Computed values

In the lab, unstrained Si2N2O (Cmc21) shows a volume of 11.70 Å³/atom (diffraction). Within GGA-PBE, sinoite (Si2N2O) (uniaxial [001] strain of +0.5%) is found to have an atomic volume of 12.2 Å³/atom. Within GGA-PBEsol, SnHf2GeO8 (space group Immm) (P = 2.5 GPa) is found to have an atomic volume of 11.5 Å³/atom. Within GGA-PBEsol, SbAl5PAs5 (space group Cm) is found to have an atomic volume of 23.4 Å³/atom. GaSbP2 (space group P-4m2) was studied in GGA-PBE, where its computed VBM–CBM gap equals 0.00 eV.